Computed values

We ran HSE06 on MoHfN2 (P63/mmc, #194) and found that its mean atomic volume is 10.9 A^3/atom.
We ran r2SCAN+rVV10 on CuGePS (R3m, #160) and found that its mean atomic volume is 18.5 A^3/atom.
When ScPt2In (Fm-3m) is calculated with r2SCAN, the mean atomic volume is 17.5 A^3/atom.
We ran r2SCAN+U on VIn2O5 (Pna21, #33) and found that its mean atomic volume is 11.7 A^3/atom. When VIn2O5 (Pnma) is measured, the volume is 11.62 Å³/atom (diffraction).